| Crystal | Symmetry | System | Functional | Result | experiment |
|---|---|---|---|---|---|
| hexagonal Li2Ba2AsBi | P-6m2 | - | r2SCAN meta-GGA | formation enthalpy -1.10 eV/atom | - |
| hexagonal PtSn | - | - | BEEF-vdW | cell volume per atom 21.4 A^3/atom | volume = 19.91 Å³/atom (diffraction) |
| PdPt2AgO6 | Cmmm | - | r2SCAN meta-GGA | cell volume per atom 11.7 A^3/atom | - |
| Cd3BN3 | P4/mmm | - | SevenNet-l3i5 (machine-learned potential) | bulk modulus B 91 GPa | - |
| trigonal Ga2Al4N3As3 | P3m1 | uniaxially strained by +1.6% along [1-100] | DFT-LDA | near-Fermi-level density of states (DOS, window half-width ≈ 0.4 eV) 0.101 states/eV per atom | - |
| monoclinic Cu2MnF6 | C2/m | - | DFT (PBEsol) | lowest ω_opt(Γ) (< 0 if imaginary) 88.26 cm-1 | - |
| trigonal RbCaSbCl6 | P312 | - | HSE06 hybrid DFT | cell volume per atom 34.7 A^3/atom | - |
| monoclinic C6H2F4O2 | P21/c | - | HSE06+D3 | minimum first-shell coordination distance d_min of H 0.985 Å; longest H bond length in the first coordination shell 0.985 Å | - |
| hexagonal Nb2AuC | P63/mmc | +2% biaxial strain parallel to (11-20) | DFT (PBEsol) | near-Fermi-level density of states (DOS, window half-width ≈ 0.2 eV) 0.516 states/eV per atom; strain energy 11.93 meV/atom; average in-plane stress (tensile positive) 6.691 GPa | - |
| triclinic C10H6Cl2N2S2 | P-1 | 2 GPa | HSE06+D3 | computed direct gap Eg,dir 3.301 eV; reciprocal of the direction-averaged inverse hole effective mass 4.259 m0 | - |
| Ag2Al | Cmcm | - | r2SCAN meta-GGA | computed bandgap energy 0.00 eV | - |
| trigonal RbFeGaF6 | P312 | [0001], [1-100] shear strain component = +1.2% | HSE06 hybrid DFT | largest single-site spin moment (m_max) 3.635 μB; shear component of the stress tensor 0.139 GPa | - |